- Ba$_3$Mo$_2$O$_5$I$_2$ in I4/mmm: HSE06 calculated minimum vertical gap between the valence and conduction bands 2.34 eV
- Li$_2$Ba in Imma: r2SCAN calculated density 2.26 g/cm³, atomisation energy per atom 1.72 eV/atom, D(E$_F$) 0.66 per eV per atom
- NiPtSi in Pnma, NM calculation: r2SCAN calculated band-gap energy 0.00 eV [experimental value: NiPtSi (P-62m): band gap 0 eV (metallic, no gap)]
- alpha-YDS: r2SCAN calculated density 4.37 g/cm³, E$_{hull}$ (compound itself excluded from the hull) 7 meV per atom, atomisation energy per atom 6.90 eV/atom [experimental value: density 4.18 g/cm³ (α, theoretical (X-ray) density)]
- MgFe$_2$P$_2$ in I4/mmm: r2SCAN elastic shear modulus 86.3 GPa, modulus of elasticity in tension 204 GPa
- CsNaSnSeS in Pnma: r2SCAN+rVV10 E$_{form}$ -1.07 eV/atom
- ThTiSi in P4/nmm: r2SCAN+rVV10 volume per atom 21.7 Å3/atom
- NiRuO2(OH)2 in Fdd2, orthorhombic: r2SCAN+U E$_{form}$ -1.20 eV/atom
- Ba$_2$La$_2$Rh$_7$ in P-3m1: r2SCAN bulk modulus B 65 GPa
- Li$_4$SrN$_2$ in I4$_1$/amd: HSE06 E$_{form}$ -0.43 eV/atom
- sodium hexafluorocobaltate in P2$_1$/c: r2SCAN volume per atom 11.6 Å3/atom
- TlTm$_2$SCl$_5$ in P-1: PBE (remark: 4f levels left out) calculated band-gap energy 3.70 eV
- Li6Rh2ZnGe in Amm2: PBE E$_{form}$ -0.32 eV/atom
- RbRuTeO$_6$ in Imma: r2SCAN E$_{form}$ -1.30 eV/atom
- Cs$_3$P$_7$ in R3c: HSE06 calculated minimum vertical gap between the valence and conduction bands 2.97 eV
- Cu$_3$Al$_2$ in P-3m1: r2SCAN E$_{form}$ -0.15 eV/atom [experimental value: Cu3Al2 (phase not stated): formation enthalpy -26.2 kcal/mol, or -0.227 eV/atom (298 K)]
- Sc$_2$NiIr$_5$B$_2$ in P4/mbm, NM calculation: r2SCAN calculated density 14.41 g/cm³, atomisation energy per atom 6.81 eV/atom, D(E$_F$) 0.58 per eV per atom
- NaNbO3 in I-42d: r2SCAN calculated minimum vertical gap between the valence and conduction bands 3.58 eV [experimental value: NaNbO3 (Pbcm): smallest direct gap 4.45 eV (295 K, spectroscopic ellipsometry)]
- NaMn2AsSe in P4mm: r2SCAN volume per atom 24.4 Å3/atom
- W$_3$Se$_2$Br$_{12}$ in C2/m: HSE06 calculated minimum vertical gap between the valence and conduction bands 1.26 eV
- GaAlO$_3$ in R-3: HSE06 calculated band-gap energy 6.05 eV [experimental value: GaAlO3 (alloy, R-3c): band gap 6.45 eV (film, XPS energy-loss onset)]
- V2F5 in C2/c: r2SCAN+U maximum local magnetic moment 2.19 Bohr magnetons, saturation magnetization 0.66 T, energy advantage of parallel spin alignment over the best alternative arrangement 3.1 meV per magnetic atom
- NbBrF$_8$ in C2: HSE06 calculated band-gap energy 5.28 eV
- Mn2GeO4 in Fd-3m, double counting: following, kelvin: 600: PBEsol+DMFT at 600 K, paramagnetic E$_g$ (DMFT, paramagnetic) 3.0 eV, maximum persistent local magnetic moment along one axis in the paramagnetic state (DMFT) 4.8 Bohr magnetons, largest single-axis instantaneous local moment from dynamical mean-field theory 4.85 Bohr magnetons